First-principles data

According to TM, BaMnGe (P4/nmm) has a magnetic moment of 1.24 μB per atom. At the r2SCAN+rVV10 level, FeLiO<sub>6</sub>Cl (P312, #149) shows a magnetic moment of 0.22 μB per atom. At the LDA (VWN) level, V<sub>2</sub>Ba<sub>2</sub>Se<sub>2</sub>OF<sub>2</sub> (I4/mmm, #139) (uniaxial [100] strain of +1.5%) (remark: not the ground state) shows a magnetic moment of 0.42 μB per atom. According to rev-vdW-DF2+U, ErFe2Si2 (I4/mmm) (-2% biaxial strain in the (001) plane) has a magnetic moment of 0.79 μB per atom. According to OFR2, Zn<sub>2</sub>Pt<sub>2</sub>Rh<sub>2</sub>VNb (C222, #21) has a magnetic moment of 0.08 μB per atom. At the PBEsol level, FeSrGe (P4/nmm, #129) (remark: not the ground state) shows a magnetic moment of 0.47 μB per atom. According to WC, CoGaGe (P4/nmm) has a magnetic moment of 0.17 μB per atom. At the r2SCAN level, CrLi<sub>2</sub>OBr<sub>5</sub> (Cm, #8) shows a magnetic moment of 0.11 μB per atom. At the PBEsol level, NiPt<sub>2</sub>Co (P2/m, #10) ((001) biaxial strain, ε<sub>∥</sub> = +2.4%, ε<sub>⊥</sub> = 0) shows a magnetic moment of 0.81 μB per atom. At the PBEsol level, Cu2CoSnS4 (I-42m) (remark: not the ground state) shows a magnetic moment of 0.32 μB per atom. At the LDA (VWN) level, Au<sub>5</sub>V (P2/m, #10) shows a magnetic moment of 0.00 μB per atom. According to HSE06, Fe3Ge (Pm-3m) (-2% uniaxial strain along [111]) has a magnetic moment of 2.13 μB per atom. As measured, unstrained Fe3Ge (cubic L1_2 (ε1), Pm-3m) has a saturation moment per atom of 1.65 μB (0 K). At the vdW-DF-cx+SOC level, trigonal WVS2Te2 (P3m1) (in the NbWS2Te2 lattice) shows a magnetic moment of 0.12 μB per atom. At the PBEsol level, Co2FeSi (Fm-3m) (-3.6% uniaxial strain along [001], other dimensions held) shows a magnetic moment of 1.26 μB per atom. Experiment gives Co2FeSi (Fm-3m) a net moment of 1.49 μB/atom (at 5 K, by SQUID magnetometry, on a polycrystal). According to r2SCAN-L, Ni<sub>4</sub>BaO<sub>8</sub> (R-3m, #166) has a magnetic moment of 0.15 μB per atom. According to PBEsol, VInCaF<sub>6</sub> (P312, #149) (uniaxial [0001] strain of -2.25%) (remark: doubtful: the cell isn't fully relaxed) has a magnetic moment of 0.22 μB per atom.